Calculated properties

HfTa2Nb2C5 (space group Cm), +1.6% biaxial strain in the (001) plane
functional: GGA-PBEsol
unit cell dimension a: 9.932 Å
lattice parameter b: 4.536 Å
lattice constant c: 7.122 Å
ρ_calc: 11.39 g/cm^3
mean NN distance: 2.226 Å
min. Nb–1NN distance: 2.219 Å

SnGe2Se3 (space group P4/mmm)
functional: LDA
E_f: -0.3 eV atom⁻¹

lithium manganese iron oxide (Li4Mn5Fe3O16) (space group Cm)
functional: PBE+U
average volume per atom: 10 Å3/atom

rhombohedral BiFeO3 (space group R3c), +1.5% biaxial strain in the (0001) plane
functional: SevenNet-l3i5 (machine-learned potential)
strain energy Es: 4.769 meV per atom
direction-averaged in-plane stress σip (positive for tension): 3.906 GPa

GeSi7 (space group P-43m), (001) in-plane biaxial strain of -0.75%
functional: GGA-PBE
strain energy Es: 1.208 meV per atom
direction-averaged in-plane stress σip (positive for tension): -1.255 GPa

chalcopyrite magnesium silicon nitride, uniaxially strained by +0.8% along [001]
functional: GGA-PBEsol
strain energy Es: 0.168 meV per atom
uniaxial stress σ (positive in tension): 0.633 GPa

SbB3N4 (space group P-6m2)
functional: r²SCAN+rVV10
DOS near EF (about ±0.2 eV): 0.281 states/eV per atom

Sn3GeSSe2Te, ultrathin sheet
functional: r²SCAN
remark: doubtful
ionization potential: 4.8 eV

strontium titanium tin oxide (Sr2TiSnO6) (space group P4/mmm), P4/mmm ordered phase, 33% dissimilar pairs
functional: GGA-PBE
remark: doubtful: it includes the strain energy of another functional's geometry
energy difference ΔE with respect to the Fm-3m ordered configuration: 10.88 meV per atom

FeSeS (space group Pmn2_1), +2.4% equibiaxial strain in (100), other strain components zero
functional: HSE
calculated band-gap energy: 1.6 eV

L12 Fe3Ga (space group Pm-3m)
functional: GGA-PBE
E_f: -0.1 eV atom⁻¹

triiron silicide (space group Pm-3m)
functional: GGA-PBEsol
remark: without LO-TO splitting
highest-frequency Γ mode without LO–TO splitting: 353 1/cm

yttrium gallium aluminum oxide (Y2GaAlO6) (space group P-6m2)
functional: GGA-PBEsol
remark: without LO-TO splitting
highest-frequency Γ mode without LO–TO splitting: 810 1/cm

Pd2SiGe (space group P2_1), uniaxially strained by -3% along [010]
functional: PET-MAD-S 1.6 (machine-learned potential)
average volume per atom: 15 Å3/atom

Fe2SnSi (space group P-6m2), at 9 GPa
functional: GGA-PBEsol
unit cell dimension a: 5.032 Å
lattice constant c: 7.632 Å
ρ_calc: 7.694 g/cm^3
mean NN distance: 2.372 Å
min. Fe–1NN distance: 2.306 Å
longest Fe bond length in the first coordination shell: 2.575 Å

copper tungsten sulfide (space group P-42m), (001) in-plane biaxial strain of +1.5%
functional: PBE+D3(BJ)
εs: 7

tetragonal PbTiO3 (space group P4mm), +2.4% biaxial strain in the (001) plane
functional: GGA-PBEsol
average volume per atom: 13 Å3/atom
experimental value: unstrained PbTiO3 (P4mm): volume = 12.66 Å³/atom (90 K, diffraction)

Fe-Co-Ni compound FeCo2Ni (space group Pmm2)
functional: RPBE
DOS near EF (about ±0.2 eV): 0.832 states/eV per atom
mean Fermi speed: 3.157 10⁵ m/s
degree of spin polarisation around EF: -64.96 %
maximum spin magnetic moment on a single atom: 2.658 Bohr magnetons

Y2Mn2O7 (space group Fd-3m)
functional: GGA-PBEsol
remark: doubtful
average electron effective mass: 1.11 m_0

Na2Mn2AsSb (space group P4mm)
functional: LDA
remark: doubtful: the gap is so narrow that the bands may be inverted
harmonic average of the effective mass of holes over crystal directions: 0.390 m_0

zinc metastannate (space group R32), geometry optimized from trigonal R32
functional: GGA-PBEsol
lowest ω_opt(Γ) (< 0 if imaginary): 99.52 1/cm

HfSn2GeO8 (space group Pmmm), +1.6% equibiaxial strain in (100), other strain components zero
functional: r²SCAN
strain energy Es: 7.828 meV per atom
direction-averaged in-plane stress σip (positive for tension): 6.883 GPa

Ge3Si3N8 (space group R3), -3.6% biaxial strain in the (0001) plane, other dimensions held
functional: MACE-MPA-0+D3(BJ) (machine-learned potential)
strain energy Es: 49.45 meV per atom
direction-averaged in-plane stress σip (positive for tension): -21.98 GPa

Mn2CuSi2 (space group Pmma)
functional: GGA-PBE
unit cell dimension a: 4.926 Å
lattice parameter b: 3.937 Å
lattice constant c: 6.566 Å

Sc2InGaAl2N6 (space group P1)
functional: SCAN
calculated band-gap energy: 2.5 eV

EuAs2P8 (space group Cmc2_1)
functional: PBE+U
net magnetic moment μ: 0.6 Bohr magnetons per atom

Fe-Ni compound Fe3Ni2 (space group P4/mmm)
functional: GGA-PBEsol
unit cell dimension a: 2.443 Å
lattice constant c: 18.11 Å
ρ_calc: 8.754 g/cm^3
mean NN distance: 2.443 Å
min. Fe–1NN distance: 2.443 Å
longest Fe bond length in the first coordination shell: 2.582 Å

PbSiGe2 (space group F-43m)
functional: PET-OMAD-S (machine-learned potential)
frequency of the highest optical mode at Γ in the computed cell: 341.0 1/cm
energy difference ΔE with respect to the P-4m2 ordered configuration: 24.67 meV per atom

Ag-Cu-Sn compound AgCu2Sn (space group R-3m), at 4.5 GPa
functional: LDA
DOS near EF (about ±0.2 eV): 0.215 states/eV per atom

cadmium mercury sulfide (CdHgS2) (space group P3m1), (10-10) in-plane biaxial strain of -1.2%
functional: Stillinger-Weber (force field)
lowest ω_opt(Γ) (< 0 if imaginary): 74.46 1/cm

tungsten disulfide (space group Pmn2_1)
functional: PBE+D3(BJ)
E_f: -0.8 eV atom⁻¹
experimental value: WS2 (P63/mmc): formation enthalpy = -62 kcal/mol, or -0.896 eV/atom (298 K)

B1 indium nitride, (001) in-plane biaxial strain of +0.75%
functional: GGA-PBEsol
remark: doubtful
DOS near EF (about ±0.2 eV): 0.025 states/eV per atom